Q: What does HSE06@PBE give for the scheelite-type hafnium germanate(001) surface (film 7.9 angstroms in thickness)?
A: The theoretical band gap is 5.18 eV.

Task: estimate the LDA result for a thin (110)-oriented layer of NiW (~9 Å thick, outermost W replaced by Pt).
Answer: theoretical band gap 0.00 eV

Q: What does PW91 give for Ca4As2Se (P-6m2)?
A: The theoretical band gap is 1.17 eV.

Q: What does GLLB-SC give for ordered Sn0.25Si0.25Ge0.5 (I-42d)?
A: The theoretical band gap is 0.43 eV.

Q: What does HSE06 give for a nanosheet of ZnPTe3 (C2/m) (N = 2 layers)?
A: The theoretical band gap is 1.02 eV.

Q: What does r2SCAN+SOC give for the alpha-tungsten silicide(001) surface (film 15.6 angstroms in thickness)?
A: The theoretical band gap is 0.00 eV.
Measurements on WSi2 (hexagonal, P6222) find a band gap of 0.4 eV (film, from temperature dependence of resistivity, resistivity versus temperature).

Task: estimate the B3LYP result for the AlTaN2O(010) surface (Cc) (film 9.2 angstroms in thickness).
Answer: theoretical band gap 2.66 eV

Task: estimate the vdW-DF result for a thin (001)-oriented layer of VPt2 (approximately 13 Å thick).
Answer: theoretical band gap 0.00 eV

Task: estimate the LDA result for a thin (110)-oriented layer of nickel monoaluminide (~14 Å thick, outermost Al replaced by Ge).
Answer: theoretical band gap 0.00 eV

Q: What does HSE03 give for TiSiC2 (R3m)?
A: The theoretical band gap is 1.87 eV.

Q: What does PBEsol give for TiPtSi (F-43m)?
A: The theoretical band gap is 0.90 eV.

Task: estimate the rev-vdW-DF2 result for a sheet of VOCl (Pmmn) (2 layers).
Answer: theoretical band gap 0.00 eV
Measurements on bulk VOCl (Pmmn) find a band gap of 2.0 eV.

Task: estimate the HSE06 result for the (010) surface of InTe (C2/m) (4.4 Å film).
Answer: theoretical band gap 1.30 eV
Measurements on bulk InTe (I4/mcm) find a band gap of 0.22 eV (polycrystal, optical absorption).

Q: What does WC give for ordered Ga0.25Al0.75P0.25As0.75 (Cm)?
A: The theoretical band gap is 1.31 eV.

Task: estimate the HSE06@PBE result for the ordered GeS0.5Te0.5(010) surface (Cm) (film 8.0 angstroms in thickness).
Answer: theoretical band gap 1.19 eV

Task: estimate the PBE+D3(BJ) result for the (11-20) surface of Hg2SeTe (P3m1) (4.4 Å film).
Answer: theoretical band gap 1.62 eV

Task: estimate the HSE06@PBE result for A-type lanthanum sesquioxide.
Answer: theoretical band gap 5.72 eV
Measurements on it find a band gap of 6.0 eV.

Q: What does HSE06@PBE give for a sheet of MoSeTe (P-3m1) (4 layers)?
A: The theoretical band gap is 0.86 eV.

Q: What does PBE give for Cd3Ag3In2 (Fmmm)?
A: The theoretical band gap is 0.00 eV.

Task: estimate the HSE06@PBE result for the ordered In0.5Ga0.5P(100) surface (Pmn2_1) (film 4.0 angstroms in thickness).
Answer: theoretical band gap 2.73 eV
Measurements on bulk In0.5Ga0.5P (alloy, F-43m) find a band gap of 1.92 eV (298 K, totally disordered alloy, near 1:1 Ga:In).

Q: What does rVV10 give for a nanosheet of ordered Sn0.5Ge0.5Sb2Se4 (C2/m) (N = 2 layers)?
A: The theoretical band gap is 0.25 eV.

Q: What does HSE06@PBE give for the (100) surface of K2HgO2 (I4/mmm) (3.9 Å film)?
A: The theoretical band gap is 3.24 eV.

Q: What does r2SCAN give for the ordered Sn1.5Ge0.5C(11-20) surface (P3m1) (film 7.5 angstroms in thickness)?
A: The theoretical band gap is 0.40 eV.

Task: estimate the PBE result for the ordered Mg0.25Cd0.25Zn0.5O(11-20) surface (P3m1) (film 5.0 angstroms in thickness).
Answer: theoretical band gap 1.42 eV